DFT results

crystal; symmetry; system; theory; remark; result; expt.
HfZrTi2O8; I-4; -; hybrid DFT (HSE06); -; theoretical smallest valence-to-conduction band gap at the same k-point 4.912 eV; -
MoReS3Se; -; ultrathin sheet, biaxial strain ε_∥ = -0.5%; DFT (PBE); -; "density of states N(E) averaged over approximately E_F ± 0.2 eV 0.532 states/eV per atom; E_strain 0.466 meV per atom; mean in-plane 2D stress (positive = tensile) -0.511 N/m"; -
Hf3ZrSe8; Amm2; -; DFT (r2SCAN); -; hole effective mass m_h* harmonically averaged over directions 0.299 m_0; -
TiTaCo6; P4/mmm; -; DFT (r2SCAN); -; density of states N(E) averaged over approximately E_F ± 0.2 eV 0.797 states/eV per atom; -
CaCdZn2O4; Amm2; -; DFT (PBE); -; heat of formation -1.65 eV atom⁻¹; -
Ga2PAs; P3m1; -; PBE+D3; -; lowest Γ-point phonon frequency excluding acoustic modes (imaginary reported as negative) 61.97 cm^-1; -
wurtzite-stannite CZGS; Pmn21; at the lattice parameters of Cu2ZnSnS4; DFT (PBEsol); -; theoretical smallest valence-to-conduction band gap at the same k-point 0.299 eV; unstrained Cu2ZnGeS4 (Pmn21): smallest direct gap = 2.38 eV (300 K, electrolyte electroreflectance)
CsLaNF; R3m; under uniaxial strain of +3% in the [11-20] direction; SCAN; -; theoretical smallest valence-to-conduction band gap at the same k-point 1.565 eV; -
InSbTe3; -; ultrathin sheet, biaxial strain ε_∥ = -1.5%; DFT (r2SCAN); -; CBM depth below vacuum 4.99 eV; -
Al6S7; P21/m; on the lattice of Al6Se7; DFT (PBE); -; "average distance from each atom to its closest neighbor 2.377 Å; mean distance between the S site and its first-shell neighbors 2.519 Å"; -
Sr2TiRuO6; I4/m; on the lattice of Sr2HfRuO6; DFT (PBEsol); -; "density of states N(E) averaged over approximately E_F ± 0.2 eV 0.289 states/eV per atom; spin polarization P close to the Fermi level -68.41 %; maximum site-projected spin moment 1.291 Bohr magnetons"; -
Al7As6Sb; I-4m2; -; DFT (LDA); -; V/N 23.1 A^3/atom; -
barium indium niobate; P4/mmm; +1% equibiaxial strain in (001); vdW-DF2; doubtful; hole effective mass m_h* harmonically averaged over directions 0.684 m_0; -
ZrTiGe2; Amm2; under uniaxial strain of -0.75% in the [100] direction; DFT (PBE); -; V/N 17.8 A^3/atom; -
LiScCo4Se8; F-43m; -; PET-OMat-S (machine-learned potential); -; lowest Γ-point phonon frequency excluding acoustic modes (imaginary reported as negative) 83.34 cm^-1; -
EuZrC4; C2/m; -; DFT (PBEsol); -; V/N 12.8 A^3/atom; -